At the r2SCAN, harmonic level, tetragonal LaVO4 [I41/amd] shows a min. optical phonon freq. at Γ (DFT-r2SCAN, neg. if imag.) of 84 cm-1, a maximum Γ-point phonon frequency ω_max (r²SCAN, no non-analytic term correction) of 884 cm-1, a r2SCAN frequency of the softest cell-doubling mode (imaginary shown as negative) of 33 cm-1, a r2SCAN imaginary soft-mode frequency (most negative value, 0 if none) of 0 cm-1, a highest r2SCAN phonon frequency of 942 cm-1 and a mean phonon wavenumber at the r²SCAN level of 368 cm-1. Experiment gives LaVO4 (monazite, P21/c) a highest zone-centre phonon of 881 cm⁻¹ (infrared).
At the r2SCAN, harmonic level, AlCV₂ MAX phase [P6₃/mmc] (element: Al) shows a min. optical phonon freq. at Γ (DFT-r2SCAN, neg. if imag.) of 112 cm-1, a maximum Γ-point phonon frequency ω_max (r²SCAN, no non-analytic term correction) of 700 cm-1, a r2SCAN frequency of the softest cell-doubling mode (imaginary shown as negative) of 69 cm-1, a r2SCAN imaginary soft-mode frequency (most negative value, 0 if none) of 0 cm-1, a highest r2SCAN phonon frequency of 726 cm-1 and a mean phonon wavenumber at the r²SCAN level of 376 cm-1.